K$_2$PdF$_5$ (P4/mmm) by r2SCAN+rVV10 => magnetic moment per atom 0.0 μB/atom
Zr$_3$Cu$_3$O (Fd$\bar{3}$m) by r2SCAN+rVV10 => shear modulus 70 GPa, Young modulus 184 GPa
NdHoZr$_2$O$_7$ (Imma) by r²SCAN (remark: 4f moments left out) => magnetic moment per atom 0.0 μB/atom
LiMg$_6$ScO$_8$ (P4/mmm) by r²SCAN => average volume per atom 9 Å³ per atom
L12 Ni3Ge (Pm-3m), (111) surface, no spin by PBEsol => workfunction 5.0 eV
BiSc$_3$Nb$_4$(PO$_4$)$_8$(SO$_4$)$_4$ (P1) by r2SCANh => average volume per atom 15 Å³ per atom
Sr$_2$LaGaO$_5$ (Ima2) by HSE06 => average volume per atom 15 Å³ per atom
Zr$_2$InN MAX phase(10$\bar{1}$1) by r2SCAN+rVV10 => γ$_{surf}$ 1.8 J/m²
I2PbTb2 (P-3m1, no. 164) by r2SCAN+rVV10 (remark: 4f moments left out) => magnetic moment per atom 0.0 μB/atom
gahnite (zinc aluminate) by derived from HSE06, and from the study of self-trapping (r2SCAN, with the carrier's self-interaction removed), with any spin-orbit correction => calculated conduction band minimum relative to the small hole polaron level, with any spin-orbit correction to E$_g$ 4.99 eV
MnAl3 (I4/mmm) by r²SCAN => r.m.s. velocity on the Fermi surface 4.77 10⁵ m/s, unscreened plasma frequency along a 4.28 eV, ω$_p$ (E ∥ b) 4.28 eV, ω$_p$ (E ∥ c) 3.36 eV
La$_8$GaAl$_7$O$_{24}$(11$\bar{2}$0) (R$\bar{3}$), against: InP by HSE06, as a correction to r2SCAN (remark: about 1.0 eV less on a face of like energy) => E$_{vac}$ − E$_{VBM}$ (HSE06) 7.49 eV, electron affinity χ calculated with HSE06 1.92 eV
Ti$_2$TcOs(210) (Fm$\bar{3}$m) by r²SCAN => γ$_{surf}$ 3.2 J/m²
LaP3O9 (C2221) by DD-r2SCANH with spin-orbit coupling => calculated bandgap 9.8 eV
Bi$_3$SeS$_3$ (P2$_1$/m) by HSE06 with spin-orbit coupling => calculated bandgap 0.0 eV
C15 YIr2 (Fd-3m) by r²SCAN => magnetic moment per atom 0.0 μB/atom
zincblende aluminum monophosphide by r2SCAN+rVV10 => theoretical density 2.35 g/cc, energy relative to competing phases -561 meV per atom, cohesive energy per atom 4.37 eV atom⁻¹ [measured: density = 2.4 g/cm³ (cubic, 300 K), cohesive energy = 4.31 eV per atom (with the zero-point energy taken out)]
La4Pb3 (I-43d) by r²SCAN => shear modulus 27 GPa, Young modulus 68 GPa
thallic fluoride (TlF$_3$) (Pnma) by r²SCAN => electronic dielectric permittivity ε$_{el}$ (r2SCAN meta-GGA) 3.46
Ag$_{13}$Ga$_5$(100) (Pm) by r²SCAN => γ$_{surf}$ 0.9 J/m²
Mg$_2$ZrSn(110) (P4/mmm) by r²SCAN => workfunction 3.5 eV
Sr2CuSi2O7 (P-421m) by r²SCAN => calculated bandgap 1.4 eV
Sc$_2$ZrN$_3$(110) (I4/mmm) by r²SCAN (remark: on (110), N next to Zr, H to N and Zr) => r²SCAN barrier height ΔE‡ for dissociating adsorbed NH$_3$ 0.59 eV, DFT-r2SCAN transition-state energy for bond cleavage in NH$_3$ -0.149 eV
K$_4$OsO$_4$ (C2/m) by r²SCAN => maximum on-site magnetic moment 0.81 μ_B, magnetization 0.00 T, ferromagnetic stabilization energy relative to the lowest competing magnetic order -1 meV per magnetic atom